First-principles data

| formula | symmetry | system | experiment | functional | remark | result |
|---|---|---|---|---|---|---|
| Y3ScCu4Si4 | C2/m | - | - | PBEsol | - | bulk modulus B 105 GPa |
| ZrTiV2Si2 | P4mm | - | - | HSE06 | - | D(E) averaged from about 0.2 eV below to about 0.2 eV above E_F 0.391 states/eV per atom |
| Nd6IrO12 | R-3 | - | - | PBEsol | doubtful | calculated energy band gap 0.00 eV |
| Au4Al3 | I4/mmm | - | - | PBEsol | - | volume 16.2 Å³/atom |
| ScZrGa | P4/nmm | - | - | LDA | - | volume 19.3 Å³/atom |
| Nb3In | Cmmm | - | - | r2SCAN | - | bulk resistivity at room temperature 27.7 μΩ·cm |
| ScPt2Sn | P63/mmc | - | - | PET-OMat-S (machine-learned potential) | - | E_form -0.93 eV/atom |
| Al2S3 | C2/m | - | Al2S3 (wurtzite): band gap = 4.1 eV (298 K) | PBEsol0 | - | calculated energy band gap 3.27 eV |
| Gd2Si2O7 | C2/m | - | - | PBEsol | - | E_form -3.25 eV/atom |
| γ-copper monobromide | F-43m | at a pressure of 2 GPa | CuBr (F-43m) at ambient pressure: optical gap = 2.97 eV (the lowest exciton, extrapolated to 0 K) | GFN1-xTB (tight binding) | - | calculated smallest valence-to-conduction band gap at the same k-point 2.223 eV |
| NaBaHgBi | F-43m | - | - | PBEsol | doubtful | orientationally averaged electronic relative permittivity ε_r,∞ 25.46; long-wavelength index of refraction (isotropic average) 5.046 |
| NbPdPt | Imm2 | using the NbCoPd cell parameters | - | AM05 | - | D(E) averaged from about 0.2 eV below to about 0.2 eV above E_F 0.586 states/eV per atom; average Fermi velocity 4.249 10⁵ m/s |
| LaFe2C2 | I4/mmm | - | - | MS1 | - | E_form -0.05 eV/atom |
| Cd3S2Se | C2/c | - | - | PBEsol | - | E_form -0.53 eV/atom |
| Zr2MoAu | Fm-3m | (001) plane strained biaxially by +3%, remaining dimensions unchanged | - | HISS | - | calculated energy band gap 0.00 eV |
| Hg2ZnSeTe2 | Imm2 | - | - | PET-OMat-S (machine-learned potential) | - | volume 32.2 Å³/atom |
| IrNiCu2 | Pmm2 | - | - | r2SCAN | - | E_form 0.10 eV/atom |
| V2NiCu | P4/mmm | - | - | r2SCAN | - | bulk resistivity at room temperature 18.8 μΩ·cm |
| Mg2SnGe2O8 | C2/m | - | - | r2SCAN | - | density 5.154 g/cm³; mean nearest-neighbor separation 1.937 angstrom; length of lattice vector a 10.42 angstrom; b 5.760 angstrom; unit-cell edge length c 5.061 angstrom; β (conventional cell) 110.9 deg |
| CdZn3S3Se | R3m | - | - | PBEsol | - | lowest zone-centre optic mode frequency (negative when imaginary) 40.02 cm-1 |
| Al4PAs3 | Pm | - | - | PBEsol+D3 | - | calculated energy band gap 1.60 eV |
| IrNi5 | Cmmm | -2.25% biaxial strain in the (010) plane, other dimensions held | - | HSE06 | doubtful: the cell isn't fully relaxed | net magnetization 0.90 μ_B/atom |
| Sc2ZrN2 | Immm | - | - | r2SCAN+rVV10 | - | D(E) averaged from about 0.2 eV below to about 0.2 eV above E_F 0.501 states/eV per atom |
| Ti2CuB2 | Cmmm | - | - | r2SCAN+SOC | - | volume 10.8 Å³/atom |
| VClBr3 | Pmn21 | at a pressure of 3 GPa | - | r2SCAN+D3(BJ) | - | lowest zone-centre optic mode frequency (negative when imaginary) -253.6 cm-1 |
| CaPd2Sn | R-3m | under uniaxial strain of +1.5% in the [1-100] direction | - | r2SCAN | - | length of lattice vector a 4.642 angstrom; unit-cell edge length c 13.94 angstrom; density 7.200 g/cm³; mean nearest-neighbor separation 2.751 angstrom; shortest Sn–neighbor distance in the first coordination shell 2.709 angstrom; maximum distance from Sn to its first-shell neighbors 2.747 angstrom |
| Ba2Sc2O5 | P4/mmm | at a pressure of 9 GPa | - | LAK | - | calculated smallest valence-to-conduction band gap at the same k-point 1.984 eV |
| GaSe | Pnnm | - | GaSe (phase not stated): electronic permittivity = 6.55, refractive index = 3 (at 514 nm) | PBEsol | - | lowest zone-centre optic mode frequency (negative when imaginary) 48.98 cm-1; orientationally averaged electronic relative permittivity ε_r,∞ 8.771; long-wavelength index of refraction (isotropic average) 2.962 |
| LiGaSn | Fmmm | - | - | BLYP | doubtful: it includes the strain energy of another functional's geometry | E_form -0.11 eV/atom |
| MgGeAs2 | I-42d | - | - | r2SCAN | - | calculated energy band gap 1.22 eV |
| BaZnOS | P3m1 | - | BaZnOS (Cmcm): volume = 19.47 Å³/atom (240 K, diffraction) | PBEsol | - | volume 20.8 Å³/atom |
| Cd2HgZnTe4 | Pm | - | - | PET-OMat-S (machine-learned potential) | - | volume 34.7 Å³/atom |